Simulation summary

| compound | symmetry | system | functional | remark | magnetic moment [μB per atom] | experiment |
|---|---|---|---|---|---|---|
| AlCo2Cr | Fm-3m | (111)-plane biaxial strain: +1.5% | DFT (PBEsol) | - | 0.75 | unstrained AlCo2Cr (Fm-3m): saturation moment per atom = 0.325 μB (approximate value, sample possibly site-disordered) |
| Ti3WO8 | P1 | - | DFT (PBE) | - | 0.15 | - |
| CoCr4Li5O10 | R-3m | - | DFT (r2SCAN) | - | 0.60 | - |
| Mn2Sn2Sr | Cmcm | - | DFT (PBE) | - | 0.00 | - |
| AsMn | P63/mmc | initial structure: P63/mmc | DFT (PBE) | - | 1.24 | saturation moment per atom = 1.8 μB (polycrystal, 2 K, SQUID magnetometry) |
| MnZn4S5 | P3m1 | -1.6% biaxial strain in the (11-20) plane | DFT (PBEsol) | - | 0.50 | - |
| gamma-Co2O4Si | - | (110)-plane biaxial strain: +2.4% | DFT (r2SCAN) | - | 0.86 | - |
| CoMnS2 | R-3m | -1% uniaxial deformation along [0001] | DFT-LDA | - | 1.09 | - |
| Na4Mn5O12 | P-3 | - | PBE+U | - | 0.71 | - |
| C6Co9Ni12V2 | Fm-3m | - | DFT (PBE) | - | 0.17 | - |
| Co3Mn5N2 | Pmm2 | - | AM05 | doubtful | 0.75 | - |
| molysite (Cl3Fe) | R-3 | +1% uniaxial deformation along [11-20] | rVV10 | not the ground state | 1.25 | - |
| ordered Cs1.5K0.5VF6 | P-4m2 | - | PBE+U | - | 0.11 | - |
| Co3GeS2Sn | R-3m | ferromagnetic | DFT-LDA | doubtful: the smearing may have much effect on the result | 0.00 | - |
| Mn2S4Sn | Cmmm | - | hybrid DFT (HSE06) | - | 0.00 | - |
| CoCu | P-6m2 | +1% uniaxial strain along [11-20] | RPBE | - | 0.81 | - |